Computed values

hexagonal BeHfSi in P6_3/mmc by GGA-PBEsol (remark: without LO-TO splitting) → maximum zone-center phonon frequency (no LO-TO splitting) 692 cm⁻¹
tetragonal InGa6YN8 in P-42m by PET-MAD-S 1.6 (machine-learned potential) (remark: without LO-TO splitting) → maximum zone-center phonon frequency (no LO-TO splitting) 695 cm⁻¹
monoclinic Hf2ZrS6 in C2/m by PET-OMat-S+D3(BJ) (machine-learned potential) (remark: without LO-TO splitting) → maximum zone-center phonon frequency (no LO-TO splitting) 336 cm⁻¹
trigonal ordered Zn0.75Hg0.25Se0.25S0.25Te0.5 in P3m1 by MACE-MPA-0 (machine-learned potential) (remark: without LO-TO splitting) → maximum zone-center phonon frequency (no LO-TO splitting) 262 cm⁻¹
tetragonal perovskite BaTiO3, on the lattice of PbTiO3 by GGA-PBEsol (remark: without LO-TO splitting) → maximum zone-center phonon frequency (no LO-TO splitting) 564 cm⁻¹ [observed: unstrained BaTiO3 (P4mm): highest zone-centre phonon = 515 cm⁻¹ (single crystal, Raman)]
orthorhombic Au3Cu3Sn2 in Amm2 by PET-OMat-S (machine-learned potential) (remark: without LO-TO splitting) → maximum zone-center phonon frequency (no LO-TO splitting) 172 cm⁻¹
tetragonal Y2RhZn in P4/mmm, +1.5% biaxial strain in the (001) plane by MACE-MPA-0 (machine-learned potential) (remark: without LO-TO splitting) → maximum zone-center phonon frequency (no LO-TO splitting) 154 cm⁻¹
Al4PAsSb2 in Cm, +2% biaxial strain in the (100) plane, other dimensions held by MACE-MPA-0+D3(BJ) (machine-learned potential) (remark: without LO-TO splitting) → maximum zone-center phonon frequency (no LO-TO splitting) 393 cm⁻¹
beta-Si3N4 in P6_3/m, -2.4% biaxial strain in the (0001) plane by r²SCAN (remark: without LO-TO splitting) → maximum zone-center phonon frequency (no LO-TO splitting) 1108 cm⁻¹ [observed: unstrained Si3N4 (beta, P63/m): highest zone-centre phonon = 1045 cm⁻¹ (ceramic, 300 K, micro-Raman)]
hexagonal ordered Ta0.5Nb0.5P in P-6 by PET-OMat-S (machine-learned potential) (remark: without LO-TO splitting) → maximum zone-center phonon frequency (no LO-TO splitting) 400 cm⁻¹
tetragonal Ca2TiSnO6 in P4/mmm by GGA-PBEsol (remark: without LO-TO splitting) → maximum zone-center phonon frequency (no LO-TO splitting) 845 cm⁻¹
Li2MgZrO4 in I-4m2, -0.8% uniaxial strain along [001] by r²SCAN (remark: without LO-TO splitting) → maximum zone-center phonon frequency (no LO-TO splitting) 551 cm⁻¹